Computed values

Q: What does PBE+D3(BJ) give for Ge2SiN4 (Pm, No. 6) (+2% uniaxial strain along [010])?
A: The conduction-band effective mass is 0.34 m0.

Q: What does DFT-r2SCAN give for NaBe2BO3F2 (R32, No. 155) (at 5 GPa)?
A: The unit-cell parameter a is 4.385 Å, the unit-cell parameter c is 13.92 Å, the crystallographic density Dx is 2.962 g/cc and the average nearest-neighbor distance ⟨dNN⟩ is 1.558 Å.

Task: estimate the DFT-PBEsol result for ordered Ga0.5Al0.5Sb (P3m1, No. 156).
Answer: unit-cell parameter a 4.340 Å, unit-cell parameter c 21.23 Å, crystallographic density Dx 4.896 g/cc and average nearest-neighbor distance ⟨dNN⟩ 2.652 Å

Task: estimate the DFT-PBE result for an isolated sheet of TaPbSe2S2.
Answer: N(E) within ~0.2 eV of EF 0.428 states/eV per atom

Q: What does DFT-PBE give for Ga3PAs2 (P63mc) (+1.6% biaxial strain in the (10-10) plane, other dimensions held)?
A: The energy difference ΔE with respect to the unstrained lattice is 5.893 meV per atom and the ⟨σ∥⟩ (tension positive) is 2.478 GPa.

Task: estimate the DFT-PBEsol result for MnFe2Pd4Pt5 (Pmm2, No. 25) (+2% uniaxial strain along [010]).
Answer: cell volume per atom 14 Å³ per atom

Q: What does MACE-MPA-0 (machine-learned potential) give for BaAl2HfO6 (P4/mmm)?
A: The lowest zone-center optical phonon frequency (negative if imaginary) is -181.2 cm^-1.

Q: What does DFT-r2SCAN give for Ag5CuSn2 (Pm, No. 6) (-2% uniaxial strain along [010])?
A: The maximum first-shell bond length around copper is 3.129 Å and the mean ε_trans is 0.815 %.

Q: What does DFT-PBEsol give for CoAgSn2 (P-3m1, No. 164)?
A: The lowest zone-center optical phonon frequency (negative if imaginary) is 112.7 cm^-1.

Q: What does DFT-PBEsol give for ordered Ba0.5Sr0.5TiO3 (P4/mmm, No. 123) (+2.25% shear strain between [110] and [001])?
A: The calculated band gap Eg is 1.7 eV.
Experiment gives Ba0.5Sr0.5TiO3 (alloy, Pm-3m) an optical gap of 3.05 eV (film, spin-coated at 5500 rpm on Si(100), annealed 850 C, reflectance Tauc plot).

Task: estimate the GW (G0W0@PBE) result for ordered Ga0.5Al1.5O3 (R3, No. 146) (+2.4% biaxial strain in the (0001) plane).
Answer: calculated direct band gap 6.243 eV
In experiments on Ga0.5Al1.5O3 (alloy, R-3c), the band gap is 7.88 eV (film, XPS energy-loss onset).

Task: estimate the DFT-PBEsol result for ScInN2 (P3m1).
Answer: lowest zone-center optical phonon frequency (negative if imaginary) 121.2 cm^-1, relative permittivity εr (electronic contribution, averaged over directions) 6.930 and long-wavelength refractive index n∞ averaged over polarisation directions 2.632

Task: estimate the rigid-ion Morse (force field) result for MgZn2O3 (P3m1, No. 156) (+2.4% biaxial strain in the (0001) plane).
Answer: energy difference ΔE with respect to the unstrained lattice 5.526 meV per atom and ⟨σ∥⟩ (tension positive) 2.578 GPa

Q: What does DFT-PBE give for CdP2O6 (C2/c, No. 15) (on the lattice of ZnP2O6)?
A: The average nearest-neighbor distance ⟨dNN⟩ is 1.591 Å and the mean distance d_avg of the 4 nearest atoms from the Cd site is 2.192 Å.

Q: What does DFT-PBEsol give for GeSi2O6 (C2, No. 5) (+1% biaxial strain in the (010) plane)?
A: The calculated direct band gap is 4.456 eV.

Q: What does PET-OMAD-S (machine-learned potential) give for Sr2Hg4CdTl (R-3m, No. 166) (remark: without LO-TO splitting)?
A: The highest Γ-point phonon frequency is 123 cm^-1.

Task: estimate the DFT-PBEsol result for ordered Hf0.5Zr0.5NbO4 (P2, No. 3).
Answer: ΔEf -3.0 eV atom⁻¹

Task: estimate the DFT (LDA) result for ordered CdSe0.25S0.75 (Pm-3m, No. 221) (remark: doubtful).
Answer: N(E) within ~0.2 eV of EF 0.102 states/eV per atom

Task: estimate the PET-MAD-S 1.6+D3(BJ) (machine-learned potential) result for In2GaAl3N6 (P31m, No. 157) (P31m order with 67% unlike pairs).
Answer: cell volume per atom 12 Å³ per atom

Q: What does DFT-PBE give for TiMoCN (P3m1, No. 156) (+1% uniaxial strain along [1-100])?
A: The mean ε_trans is -0.194 %.

Q: What does PBE0@PBE give for Mg6WTeO12 (R-3, No. 148) (on the lattice of Mg6TeSeO12)?
A: The calculated band gap Eg is 6.2 eV.

Task: estimate the DFT-PBEsol result for La2ScAlO6 (R-3, No. 148) (+2% biaxial strain in the (0001) plane, other dimensions held) (remark: doubtful).
Answer: conduction-band effective mass 2.25 m0

Q: What does DFT-PBEsol give for Sn2Ge5Si5 (P1, No. 1) (remark: doubtful: it relaxed to a cell whose proportions differ from the given one's by over 8%)?
A: The calculated band gap Eg is 0.0 eV.

Q: What does DFT (LDA) give for chalcopyrite ZnGeAs2 (I-42d)?
A: The ΔEf is -0.1 eV atom⁻¹.
When ZnGeAs2 (I-42d) is measured, the formation enthalpy is -73.2 kJ/mol.

Task: estimate the optB88-vdW result for ThHg2 (P63/mmc) (-2.4% biaxial strain in the (10-10) plane).
Answer: calculated band gap Eg 0.0 eV

Task: estimate the MS2 result for CsO3Cl (Pmn2_1, No. 31).
Answer: calculated band gap Eg 5.8 eV

Q: What does DFT-PBEsol give for ordered Mg0.25Cd0.25Zn0.5O (P3m1, No. 156) (P3m1 order with 30% unlike pairs) (remark: doubtful: the gap is so narrow that the bands may be inverted)?
A: The conduction-band effective mass is 0.14 m0.

Q: What does DFT-r2SCAN give for zinc-blende AlP (F-43m, No. 216) (-0.8% uniaxial strain along [110])?
A: The lowest zone-center optical phonon frequency (negative if imaginary) is 439.7 cm^-1, the relative permittivity εr (electronic contribution, averaged over directions) is 7.322 and the long-wavelength refractive index n∞ averaged over polarisation directions is 2.706.
Experimentally, unstrained AlP (sphalerite, F-43m) has an electronic permittivity of 7.5 (derived from refractive index measurements). Experimentally, unstrained AlP (zincblende, F-43m) has a refractive index of 3 (300 K).

Task: estimate the PET-MAD-S 1.6 (machine-learned potential) result for orthorhombic NaBF4.
Answer: ΔEf -3.2 eV atom⁻¹
In the lab, it shows a formation enthalpy of -1774 kJ/mol (single crystal, 298 K).

Task: estimate the DFT-PBEsol result for ordered Ta0.5Nb0.5Si (R-3m, No. 166).
Answer: ΔEf -0.2 eV atom⁻¹

Q: What does DFT-r2SCAN give for RuCoSi4 (R-3m, No. 166) (at 5 GPa)?
A: The change in cell volume is -2.471 %.

Q: What does DFT-PBE give for a sheet of InGa5Te5Se (+2.25% biaxial strain in its plane)?
A: The energy difference ΔE with respect to the unstrained lattice is 5.925 meV per atom and the avg. in-plane σ2D (tension > 0) is 1.057 N/m.